First-principles data

When K2AgTlF6 [Fm-3m] is calculated with PBEsol, the crystallographic density Dx is 4.665 g/cc, the average nearest-neighbor distance is 2.392 Å, the a is 8.956 Å and the ⟨dNN⟩ (Tl site, 6-fold coordination) is 2.184 Å.
We ran PBE on Al2PAs [R3m] (+1% biaxial strain in the (0001) plane) and found that its elastic strain energy is 2.249 meV per atom and its mean in-plane normal stress in the tension-positive convention is 1.618 GPa.
When C1 N4 Ti5 [C2/m] (-2% equibiaxial strain in (001)) is calculated with MACE-MPA-0 (machine-learned potential), the V/N is 9 A^3/atom.
When Ge1 Si3 [R3m] (+1.5% equibiaxial strain in (0001)) is calculated with PBE, the a is 3.978 Å, the unit-cell parameter c is 19.09 Å, the crystallographic density Dx is 2.988 g/cc, the average nearest-neighbor distance is 2.397 Å, the shortest Ge nearest-neighbour distance is 2.435 Å and the maximum distance from Ge to its first-shell neighbors is 2.436 Å.
We ran PBE on Mg4Al6O12S [I-43m] and found that its theoretical direct band gap is 4.083 eV.
We ran PBEsol on wurtzite boron phosphide [P63mc] and found that its V/N is 12 A^3/atom. When BP (F-43m) is measured, the volume is 11.68 Å³/atom (diffraction).
We ran PBE on zinc metasilicate ilmenite and found that its crystallographic density Dx is 5.026 g/cc, its average nearest-neighbor distance is 1.834 Å, its a is 4.808 Å, its unit-cell parameter c is 14.01 Å and its ⟨dNN⟩ (Si site, 6-fold coordination) is 1.811 Å. Experimentally, it has a density of 5.253 g/cm³ (ilmenite, X-ray density, powder X-ray diffraction) and a = 4.746, c = 13.757 Å (ilmenite).
We ran rev-vdW-DF2 on Ge1 O2 Sn1 [Cmc21] and found that its electron band mass is 0.43 m_e.
When cubic perovskite cesium calcium chloride (+3% equibiaxial strain in (110)) is calculated with PBEsol, the V/N is 32 A^3/atom.
We ran r2SCAN on Ag1 Ga1 O4 Si1 [I212121] (at p = 3 GPa) and found that its electron band mass is 0.38 m_e.
When Ge1 O12 Si1 Sn2 Zn4 [R3] (at p = 5 GPa) is calculated with PBE, the hole effective mass (harmonic mean over directions) is 2.623 m_e.
When Hf2 K1 O6 Sc1 [Pmm2] is calculated with PBEsol, the crystallographic density Dx is 6.569 g/cc, the average nearest-neighbor distance is 2.091 Å, the a is 4.015 Å, the unit-cell edge length b is 8.178 Å, the unit-cell parameter c is 4.134 Å and the ⟨dNN⟩ (Sc site, 12-fold coordination) is 2.728 Å.
We ran PBE+D3(BJ) on Al1 B1 N1 P1 [P-6m2] and found that its a is 3.157 Å, its unit-cell parameter c is 6.506 Å, its crystallographic density Dx is 2.447 g/cc, its average nearest-neighbor distance is 1.823 Å, its shortest N nearest-neighbour distance is 1.823 Å and its maximum distance from N to its first-shell neighbors is 1.823 Å.
We ran PET-OMAD-S (machine-learned potential) on Au2 Cd3 Ni3 [Pmmm] (+1.6% equibiaxial strain in (001)) and found that its lowest Γ-point phonon frequency excluding acoustic modes (imaginary reported as negative) is 62.06 1/cm.
We ran PBEsol on Cd1 O4 Zn3 [Amm2] (remark: doubtful: the gap is so narrow that the bands may be inverted) and found that its electron band mass is 0.09 m_e.
We ran PBE on S1 Se1 Sn2 [Amm2] (-1.5% equibiaxial strain in (001)) (remark: doubtful: the gap is so narrow that the bands may be crossed or inverted) and found that its theoretical direct band gap is 0.749 eV.
We ran PBEsol on SnHfSiO6 [P2] (at 4.5 GPa) and found that its V/N is 19 A^3/atom.
When zinc blende mercury selenide [F-43m] is calculated with PBE (remark: doubtful: it includes the strain energy of another functional's geometry), the formation enthalpy is -0.2 eV atom⁻¹. When it is measured, the formation enthalpy is -10.4 kcal/mol (298 K).
We ran r2SCAN on Fe1 Mg1 O2 [Pmmm] and found that its net magnetization is 0.0 μ_B/atom.
We ran Stillinger-Weber (force field) on Cd2 Se3 Zn1 [I-4m2] (-3% (001) biaxial strain, out-of-plane dimension fixed) and found that its elastic strain energy is 20.78 meV per atom and its mean in-plane normal stress in the tension-positive convention is -4.487 GPa.
We ran PET-OMat-S (machine-learned potential) on ZrO2 [P42/nmc] and found that its lowest Γ-point phonon frequency excluding acoustic modes (imaginary reported as negative) is 92.07 1/cm.
We ran PET-OMat-S (machine-learned potential) on Bi2 In3 P1 [P3m1] and found that its lowest Γ-point phonon frequency excluding acoustic modes (imaginary reported as negative) is 17.94 1/cm.
When InGaAl2O6 [R3] is calculated with r2SCAN, the formation enthalpy is -2.6 eV atom⁻¹.
When Bi2 Cu1 Ni5 [Amm2] is calculated with PBE, the V/N is 15 A^3/atom.